| Compound | Space group | System | Theory | Remark | Result | experiment |
|---|---|---|---|---|---|---|
| barium metatantalate | P-31m, trigonal | -0.8% (0001) biaxial strain | PBEsol | - | volume 15.3 Å³ per atom | - |
| CaSnTe2 | R-3m, rhombohedral | - | PBEsol | - | elastic constant C13 33.88 GPa; elastic constant C33 66.77 GPa; elastic constant C44 38.62 GPa; Poisson's ratio (Hill average) 0.260; longitudinal speed of sound in a polycrystal 3.742 km/s; transverse speed of sound in a polycrystal 2.130 km/s | - |
| BP | P42/mnm | - | LDA | - | volume 11.9 Å³ per atom | BP (F-43m): volume 11.68 Å³/atom (diffraction) |
| Ru3Al5 | P2/m | - | r2SCAN | - | resistivity at 300 K 37.6 μΩ cm | - |
| AlInN2 | P-4m2 | - | r2SCAN | - | mean lattice thermal conductivity at 300 K 112.5 W/(m K); lattice thermal conductivity across the c axis at 300 K 126.5 W/(m K); lattice thermal conductivity along the c axis at 300 K 84.53 W/(m K); mean lattice thermal conductivity at 300 K with a single isotope of each element 113.8 W/(m K) | - |
| L21 MnRh2Sb | - | - | HSE06 | - | theoretical band gap 0.00 eV | - |
| FeB-type titanium monosilicide | Pnma, orthorhombic | +1.6% (100) biaxial strain | vdW-DF2 | without LO-TO splitting | highest zone-center phonon frequency 399 cm⁻¹ | - |
| RbPtO6Cl | P312, trigonal | under uniaxial strain of -0.5% in the [0001] direction | r2SCAN+rVV10 | - | theoretical band gap 2.19 eV | - |
| CsRbCa2As2 | P4mm, tetragonal | - | r2SCAN | - | lowest optical phonon at the zone centre (negative if imaginary) 46.16 cm⁻¹; mean electronic relative permittivity 5.328; long-wavelength refractive index (mean over directions) 2.308; birefringence (extraordinary less ordinary index) -0.104 | - |
| NaGaGeO4 | I-4 | - | PBEsol | - | formation energy -1.85 eV per atom | - |
| Pt4Si3Ge | Pm | - | MS-B86bl | - | formation energy -0.64 eV per atom | - |
| LaPtSiN | P4/nmm, tetragonal | - | r2SCAN-L | - | density of states within about 0.2 eV of the Fermi level 0.414 states/eV per atom | - |
| MgHg4S4Se | R3m, rhombohedral | +0.8% (0001) biaxial strain | HISS | - | theoretical smallest direct gap 1.179 eV; energy relative to the unstrained cell 1.085 meV/atom; mean in-plane stress, positive in tension 0.854 GPa | - |
| SrPdZn3 | I4mm | - | AM05 | - | formation energy -0.32 eV per atom | - |
| Pb2Ti3O8 | C2/m, monoclinic | +1.5% (010) biaxial strain | PBEsol | - | lowest optical phonon at the zone centre (negative if imaginary) 71.79 cm⁻¹; mean electronic relative permittivity 6.224; long-wavelength refractive index (mean over directions) 2.495 | - |
| WAu6Sn | P4/mmm, tetragonal | - | rMGGAC | - | density of states within about 0.2 eV of the Fermi level 0.475 states/eV per atom | - |
| Pt3SSe5 | R3 | - | optB88-vdW | - | formation energy -0.39 eV per atom | - |
| BiAsSe2Te | P2_1/m, monoclinic | external pressure of 3 GPa | r2SCAN+rVV10 | - | theoretical band gap 0.27 eV | - |
| HfMnAu4 | C2/m, monoclinic | sheared by +4.5% between the [010] and [100] axes | LDA (VWN) | - | density of states within about 0.2 eV of the Fermi level 0.399 states/eV per atom; spin polarisation near the Fermi level 24.23 %; largest spin moment on one atom 3.974 μB | - |
| GaAlNP | R3m | -0.5% biaxial strain in the (0001) plane | MACE-MPA-0 (machine-learned potential) | - | energy relative to the unstrained cell 0.444 meV/atom; mean in-plane stress, positive in tension -0.889 GPa | - |
| NaIn2GaI4 | P2/m, monoclinic | - | mBJ | doubtful | hole mass (harmonic mean over directions) 0.282 m_e | - |
| InGa3Al4P8 | R3m, rhombohedral | - | BLYP | doubtful: it includes the strain energy of another functional's geometry | formation energy -0.60 eV per atom | - |
| Zr2VAl3 | R-3m, rhombohedral | under uniaxial strain of -1.2% in the [0001] direction | PBEsol | - | lowest optical phonon at the zone centre (negative if imaginary) 132.3 cm⁻¹ | - |
| NiAgCu3 | Imm2, orthorhombic | (001)-plane biaxial strain: +3%, cell clamped out of plane | r2SCAN | without LO-TO splitting | highest zone-center phonon frequency 225 cm⁻¹ | - |
| GdTeF | P4/nmm | - | r2SCAN | - | elastic constant C33 76.36 GPa; elastic constant C44 45.55 GPa; largest spin moment on one atom 6.980 μB; Poisson's ratio (Hill average) 0.279; longitudinal speed of sound in a polycrystal 3.947 km/s; transverse speed of sound in a polycrystal 2.184 km/s | - |
| Cu2GaBiO6 | R3, rhombohedral | - | r2SCAN | - | lowest optical phonon at the zone centre (negative if imaginary) 30.26 cm⁻¹ | - |
| Na4GaI5 | I4/m | - | PBEsol | - | volume 33.1 Å³ per atom | - |
| BaMg2InGa | I4mm | - | AM05 | - | volume 27.2 Å³ per atom | - |
| Ga7As5Sb2 | I-4m2, tetragonal | - | PET-OMat-S (machine-learned potential) | - | formation energy -0.26 eV per atom | - |
| SrGaAlS4 | P4/nbm | - | r2SCAN | - | hole mass (harmonic mean over directions) 0.915 m_e; highest zone-centre vibration of the computed cell 469.1 cm⁻¹ | - |
| Si4GeSn3 | Pmm2 | at 2 GPa | LDA | - | volume 24.3 Å³ per atom | - |
| ZrWN2 | P-6m2, hexagonal | - | HSE06 | - | density of states within about 0.2 eV of the Fermi level 0.314 states/eV per atom; mean Fermi velocity 6.752 10⁵ m/s | - |